Calculated properties

tetragonal Cu3Sr2O4Cl2 in I4/mmm
functional: r²SCAN
remark: the magnetic order is undecided
net magnetic moment μ: 0.09 μ_B/atom

monoclinic Zr4Ba4Te3Se9 in Pm
functional: HSE
theoretical smallest direct band-gap energy Eg,dir: 0.39 eV

AgGaP2Se6 in P-31c
functional: r2SCAN+D4
cell volume per atom: 23.7 Å³/atom
experimental value: volume = 23.44 Å³/atom (diffraction)

orthorhombic CaSiN2 in Ima2
functional: r2SCANh
formation enthalpy: -1.33 eV atom⁻¹